Computed values

r2SCAN run on 2H-YCuO2 [P63/mmc, hexagonal] finished: V/N = 15 Å^3/atom
r2SCAN run on KNbMoO6 [Cm] finished: V/N = 15 Å^3/atom
r2SCAN run on lanthanum fluoride (LaF3) [P63/mmc, hexagonal] finished: V/N = 14 Å^3/atom [observed: volume = 13.70 Å³/atom (diffraction)]
r2SCAN run on SrMg2Au4 [I4/mmm] finished: V/N = 20 Å^3/atom
r2SCAN+rVV10 run on tetragonal Mg2TiO4 finished: V/N = 11 Å^3/atom
r2SCAN run on neodymium silver titanium oxide (NdAgTi2O6) [R32, rhombohedral] finished: V/N = 11 Å^3/atom
r2SCAN run on BaAlSiH [P3m1] finished: V/N = 21 Å^3/atom
r2SCAN run on chromium phosphide (CrP2) [C2/m, monoclinic] finished: V/N = 13 Å^3/atom